Q: What does r2SCAN give for PaAl3 (221) [Pm-3m, #221]?
A: The E_surf is 1.46 J m⁻².

Q: What does r2SCAN+rVV10 give for BaRuGe [P4/nmm]?
A: The calculated energy band gap is 0.00 eV.

Task: estimate the r2SCAN result for C54 niobium disilicide.
Answer: K0 169 GPa
In the lab, NbSi2 (P6222) shows a bulk modulus of 191.5 GPa (single crystal, resonant ultrasound spectroscopy).

Q: What does r2SCAN+rVV10 give for PdSb2(PO4)2(P2O7)2 [R-3, #148]?
A: The formation energy is -1.93 eV per atom.

Q: What does HSE06 give for GaSiSe [P63mc, #186]?
A: The calculated energy band gap is 1.57 eV.

Q: What does r2SCAN give for Hf2AgTe (001) [P4/nmm, #129] (slab: large)?
A: The chlorine adsorption energy calculated with the r²SCAN functional is -0.18 eV.

Q: What does r2SCAN+rVV10 give for Cd9Te7Se2 [P-4m2]?
A: The crystal density is 5.78 g/cm³, the decomposition energy (negative if stable) is 38 meV/atom and the cohesion energy is 2.46 eV per atom.

Task: estimate the band alignment in G0W0 (on r2SCAN's bands) result for Lu2HgSe2S2 (0001) [R-3m, #166] (remark: the crystal distorts in a learned potential).
Answer: G0W0 ionization potential 7.84 eV and EA (G0W0) 5.26 eV